tetragonal Ta3W5 (#123), (110) face, 6.8 Å thick; PET-MAD-S 1.6 (machine-learned potential); surface energy 3.18 J/m²
monoclinic In2GaP2Sb (#8), (010) face, 4.2 Å thick; HSE12s; ionization energy 5.62 eV
tetragonal LaRhGa6 (#123), neutral Ga vacancy defect (VGa) (5-fold site), 32-atom supercell; r²SCAN; average outward relaxation of the first-neighbor shell around the defect -0.163 Å; maximum atomic displacement in the host lattice 0.310 Å
tetragonal LaAu2Zn2 (#139), In substituting for Zn (InZn), 1-in-10 replacement; r2SCAN+SOC; density of states within about 0.4 eV of the Fermi energy 0.528 states/eV per atom
ZrSnTe4 (Imma); MACE-MPA-0 (machine-learned potential); formation energy per atom -0.51 eV per atom
hexagonal Ta5MoN6 (#174), neutral N vacancy defect (VN), 36-atom supercell, referenced to the pure elements; PET-OMat-S (machine-learned potential); E_form 2.35 eV
orthorhombic CuMnVO4 (#63), Sn substituting for vanadium (Sn_V), 1-in-4 replacement; GGA-PBEsol (remark: not the ground state); substitution energy E_sub 3.90 eV
monoclinic Ta6Nb2CN3 (#10), neutral N vacancy defect (VN) (site 1 of 3), 24-atom supercell; HSE; density of states within about 0.4 eV of the Fermi energy 0.403 states/eV per atom
trigonal Sc6WSb2 (#157), neutral Sb vacancy defect (VSb), 27-atom supercell, referenced to the pure elements; optB88-vdW (remark: doubtful: it includes the strain energy of another functional's geometry); E_form 3.76 eV
hexagonal BN (#187); rev-vdW-DF2; atomic volume 8.8 Å^3/atom; vs experimental value: BN (F-43m): volume 5.91 Å³/atom (diffraction)
orthorhombic Si6CGe5 (#21), neutral Si vacancy defect (VSi) (next to 1 C), 24-atom supercell, referenced to the pure elements; GGA-PBEsol; E_form 1.93 eV
tetragonal Pd4Cu5 (#139), (110) face, 17.0 Å thick; GGA-PBEsol; surface energy 1.83 J/m²
monoclinic Nb5GaSb2 (#15), neutral Nb-on-Sb antisite defect (NbSb), 32-atom supercell; r2SCAN+SOC; density of states within about 0.4 eV of the Fermi energy 0.599 states/eV per atom
monoclinic ordered AgTe0.5S1.5 (#9), (010) face, 17.0 Å thick; vdW-DF2 (remark: doubtful: it includes the strain energy of another functional's geometry); surface energy 0.32 J/m²
monoclinic TiS3 (#11), Rh substituting for S (RhS) (site 2 of 3), 1-in-24 replacement; PET-OMat-S+D3(BJ) (machine-learned potential); substitution energy E_sub 1.61 eV
monoclinic LaTl5Te4 (#12); N12; electron effective mass m* 0.47 m_0